First-principles data

[PBEsol+SOC] PdCo2PtIn2 in No. 156 (remark: doubtful: the cells may differ in a second way, such as a distortion that only some of them made, so their differences needn't come from the stated change): density of states within about 0.2 eV of the Fermi energy = 0.998 states/eV per atom, largest single-site spin moment (m_max) = 1.401 μ_B
[r2SCAN] ZrCoGe2 in No. 129: unit cell dimension a = 3.781 Å, c-axis length = 8.950 Å, crystal density = 7.669 g cm⁻³, average nearest-neighbour interatomic distance = 2.541 Å
[r2SCAN] Ba4Zn6AlTlSn8 in I-42m: average volume per atom = 26.6 Å^3/atom
[vdW-DF-cx] Re4Fe2PtNi3 in P4mm: density of states within about 0.2 eV of the Fermi energy = 1.032 states/eV per atom, spin polarization around the Fermi energy = 8.97 %, largest single-site spin moment (m_max) = 1.948 μ_B
[MGGAC] WIrCoCu in No. 216 (remark: doubtful): density of states within about 0.2 eV of the Fermi energy = 0.539 states/eV per atom, largest single-site spin moment (m_max) = 1.469 μ_B
[GW (G₀W₀@HSE06)] InAl5As5Sb in No. 8: calculated minimum vertical band gap = 2.028 eV
[r2SCAN] Hf2ZrVN4 in No. 47, in the Hf2ZrTiN4 lattice: density of states within about 0.2 eV of the Fermi energy = 0.281 states/eV per atom, spin polarization around the Fermi energy = -0.64 %, isotropic shear modulus μ (Hill approximation) = 166.7 GPa, VRH Young's modulus = 412.5 GPa, largest single-site spin moment (m_max) = 1.949 μ_B, VRH Poisson's ratio = 0.237
[SCAN+rVV10] monoclinic BaBiO3 in No. 12 (remark: doubtful: it includes the strain energy of another functional's geometry): ΔE_f = -2.02 eV per atom
[LDA] PbCd2STe2 in No. 44, biaxial ε_∥ = +0.5%, (001) plane: calculated minimum vertical band gap = 1.083 eV
[r2SCAN] PbSn2Se3 in No. 71, biaxial ε_∥ = +0.75%, (001) plane: distance from Se to its farthest first-shell neighbor = 3.083 Å, strain perpendicular to the (001) plane = -0.545 %
[PBEsol] Ag7Ga in No. 47: average volume per atom = 16.5 Å^3/atom
[HSE06] ThRhAs in No. 129: calculated electronic band gap = 0.00 eV
[PET-OMat-S (machine-learned potential)] Sc2CuC2 in No. 12, uniaxial strain ε = -3% along [001] (remark: doubtful: it relaxed to a cell whose proportions differ from the given one's by over 8%): E(ε) − E(0) = 3.484 meV/atom, stress along the uniaxial loading direction (positive for tension) = -2.880 GPa
[r²SCAN+D4] SrAuAs in No. 187, at 1.5 gigapascals: density of states within about 0.2 eV of the Fermi energy = 0.054 states/eV per atom
[HSE06+D3(BJ)] Ti2NbSnS8 in No. 10: density of states within about 0.4 eV of the Fermi energy = 0.223 states/eV per atom
[HSE06] BaCdBiH in No. 129, in the BaCdBiF lattice: calculated electronic band gap = 0.73 eV
[PBEsol] CaY2ZrO6 in No. 146, +2.25% shear, axes [0001] and [11-20] (remark: doubtful): directionally averaged hole effective mass (harmonic mean) = 2.725 m₀
[r2SCAN] H3GaNF3 in No. 39, biaxial ε_∥ = +2.25%, (010) plane (remark: doubtful): directionally averaged hole effective mass (harmonic mean) = 3.662 m₀
[r2SCAN] 21R-SiC, at 6 gigapascals: average volume per atom = 10.1 Å^3/atom; vs measured: SiC (P3m1) at ambient pressure: volume = 10.34 Å³/atom (diffraction)
[PBEsol] Ti3VAl2N2 in No. 164, ordered P-3m1 structure with 0% unlike-atom pairs: ΔE_f = -1.17 eV per atom
[PET-OMat-S (machine-learned potential)] HfSi in Cmmm: average volume per atom = 17.8 Å^3/atom; vs measured: HfSi (Pnma): volume = 16.97 Å³/atom (diffraction)
[optB88-vdW] C2H5O3Re in No. 14, at 1.5 gigapascals: calculated electronic band gap = 3.66 eV
[HSE06] Pb3Zn4S7 in No. 8: ΔE_f = -0.67 eV per atom
[WC] Ag4AlGa3Te8 in C2 (remark: doubtful: it includes the strain energy of another functional's geometry): ΔE_f = -0.24 eV per atom